Calculated properties

With DFT-PBE, we obtain for a neutral nitrogen vacancy defect (site 1 of 2) in rhombohedral Li₁₆Nb₂N₈O (space group R-3, #148) (27-atom host supercell) (remark: doubtful) a calculated maximum gap around the Fermi energy of 1.615 eV. Calculations on Zn2Sn3O8 (space group P63mc) with HSE06@PBE yield a calculated maximum gap around the Fermi energy of 3.228 eV and a calculated energy gap between occupied and unoccupied states of 3.228 eV. Calculations on Ga3AlAs4 (space group Pmm2) with HSE06@PBE yield a calculated maximum gap around the Fermi energy of 1.472 eV and a calculated energy gap between occupied and unoccupied states of 1.472 eV. As measured, Ga0.75Al0.25As (alloy, F-43m) has a band gap of 1.81 eV (film, 300 K, direct, reflectivity). With r²SCAN0, we obtain for rhombohedral In₂PAs (space group R3m, #160) (+3% in-plane biaxial strain, (0001)-oriented (pseudocubic {111})) a calculated maximum gap around the Fermi energy of 1.326 eV and a calculated energy gap between occupied and unoccupied states of 1.326 eV. Calculations on a neutral aluminum vacancy defect (site 3 of 5) in rhombohedral Al₅P₄As (space group R3m, #160) (30-atom host supercell) with DFT (LDA) (remark: doubtful: the moment doesn't fit the electron count, so bands are partly filled on this k-mesh) yield a calculated maximum gap around the Fermi energy of 0.932 eV and a calculated energy gap between occupied and unoccupied states of 0.000 eV. With DFT (LDA), we obtain for CaCN2 (space group R-3m) a calculated maximum gap around the Fermi energy of 3.433 eV and a calculated energy gap between occupied and unoccupied states of 3.433 eV. Calculations on Sn substituting for As (site 1 of 6) in GaAlAs2 (space group P3m1) (1 in 18) with DFT-r2SCAN yield a calculated maximum gap around the Fermi energy of 0.859 eV and a calculated energy gap between occupied and unoccupied states of 0.000 eV. Calculations on a neutral nitrogen vacancy defect in w-boron nitride (biaxially strained by +1.5% in the (0001) plane, cell of 36 atoms) with DFT-HSE06 yield a calculated maximum gap around the Fermi energy of 3.735 eV, a calculated energy gap between occupied and unoccupied states of 0.000 eV, a net spin magnetisation per cell of 0.997 μ_B and a largest local spin magnetic moment μ_spin of 0.147 μ_B. As measured, undoped BN (phase not stated) has a band gap of 6.0 eV (indirect). With DFT-HSE06, we obtain for a neutral hydrogen interstitial in hexagonal WMoSe₄ (space group P-6m2, #187) (24-atom host supercell) a calculated maximum gap around the Fermi energy of 0.669 eV and a calculated energy gap between occupied and unoccupied states of 0.000 eV. Experiment gives Mo0.5W0.5Se2 (monolayer, P63/mmc) an optical gap of 1.65 eV (monolayer, 12 K, photoluminescence). Calculations on Pb2SO5 (space group C2/m) with HSE06@PBE yield a calculated maximum gap around the Fermi energy of 4.272 eV and a calculated energy gap between occupied and unoccupied states of 4.272 eV. Calculations on Cd substituting for Zn in ZnTe (space group F-43m) (1 in 16) with PBE0@PBE yield a calculated maximum gap around the Fermi energy of 2.682 eV and a calculated energy gap between occupied and unoccupied states of 2.682 eV. When undoped ZnTe (cubic, F-43m) is measured, the band gap is 2.25 eV (300 K). With DFT-r2SCAN, we obtain for Al substituting for Ge in Li2GeO3 (space group Cmc21) (1 in 6) a calculated maximum gap around the Fermi energy of 3.910 eV and a calculated energy gap between occupied and unoccupied states of 0.620 eV. When undoped Li2GeO3 (Cmc21) is measured, the optical gap is 6.0 eV. With DFT-PBE, we obtain for sodalite-type C4A3 a calculated maximum gap around the Fermi energy of 3.944 eV and a calculated energy gap between occupied and unoccupied states of 3.944 eV. Calculations on orthorhombic TaNbO₅ (space group Immm, #71) with PBEsol0 yield a calculated maximum gap around the Fermi energy of 3.862 eV and a calculated energy gap between occupied and unoccupied states of 3.862 eV. Calculations on a neutral gallium vacancy defect (site 1 of 2) in 2H ε-gallium(II) selenide (32-atom host supercell) with PBE+D3(BJ) yield a calculated maximum gap around the Fermi energy of 0.290 eV and a calculated energy gap between occupied and unoccupied states of 0.000 eV. Measurements on undoped GaSe (P-6m2) find a band gap of 2.0 eV (300 K). With PBE0, we obtain for Hf3SSe5 (space group P3m1) a calculated maximum gap around the Fermi energy of 1.621 eV and a calculated energy gap between occupied and unoccupied states of 1.621 eV.